Crystal	Symmetry	System	Theory	Result	measured
FeS (iron monosulfide)	P4/nmm, No. 129	-	LDA	DOS near EF (about ±0.2 eV) 0.503 states/eV per atom; ⟨vF⟩ 3.243 10⁵ m/s	-
Zr2InS3	P-3m1, No. 164	+1.6% (10-10) biaxial strain	PBE	c lattice constant 11.51 Å; density 4.823 g/cm^3; mean distance to the closest neighbouring atom 2.736 Å; min. In–1NN distance 3.508 Å; longest center-to-vertex distance in the In coordination polyhedron 3.732 Å; out-of-plane strain ε⊥ for the (10-10) orientation -0.886 %	-
GaInN2	R-3m	-	PBE	computed band gap 0.60 eV	In0.5Ga0.5N (alloy, wurtzite, P63mc): band gap = 1.75 eV (film, 295 K, optical absorption)
KTlTeH6	P42/mmc	at 3 GPa	LDA	cell volume per atom 13.1 Å3/atom	-
Ga2AlP3	P3m1, No. 156	+2.4% strain along the [1-100] axis, no transverse cell relaxation	PBEsol	computed lowest direct band-gap energy E_dir 1.594 eV	-
Ge2Sc2Te5	P-3m1, No. 164	+1.5% strain along the [0001] axis, no transverse cell relaxation	B3LYP	computed lowest direct band-gap energy E_dir 1.615 eV	-
ScZrRu3Ni3	P-4m2, No. 115	uniaxial strain ε = +1.6% along [110]	PBEsol	cell volume per atom 13.7 Å3/atom	-
paraelectric hexagonal yttrium manganate	-	in the ferromagnetic phase	PBEsol	cell volume per atom 12.3 Å3/atom	YMnO3 (P63cm): volume = 12.41 Å³/atom (293 K, diffraction)
Ni2SSe	P3m1, No. 156	-	PBEsol	cell volume per atom 16.6 Å3/atom	-
TiMoN2	Pmm2, No. 25	+1% (100) biaxial strain	LDA	computed band gap 0.00 eV	-
Li3Ni3SiO8	P2/m, No. 10	-	PBE+U	length of lattice vector a 5.067 Å; b lattice parameter 5.537 Å; c lattice constant 5.148 Å; conventional-cell β 111.1 °	-
wurtzite GaAs	P63mc	-	PW91	Debye characteristic temperature from elastic data 322.8 K	GaAs (F-43m): Debye temperature = 350 K
BaCaHf2O6	Pmm2	on the lattice of BaCaTi2O6	r2SCAN+rVV10	computed band gap 4.86 eV	-
Sc3SnGe	Pm-3m, No. 221	-	PET-OMat-S (machine-learned potential)	aggregate compressional wave velocity VP 5.127 km s⁻¹; transverse elastic wave velocity in the polycrystal 2.946 km s⁻¹; Debye characteristic temperature from elastic data 331.6 K	-
Cd2SnZnO4	Pm	-	r2SCAN+D3(BJ)	cell volume per atom 14.7 Å3/atom	-
In3GaN4	Pm	-	PBEsol	cell volume per atom 14.4 Å3/atom	-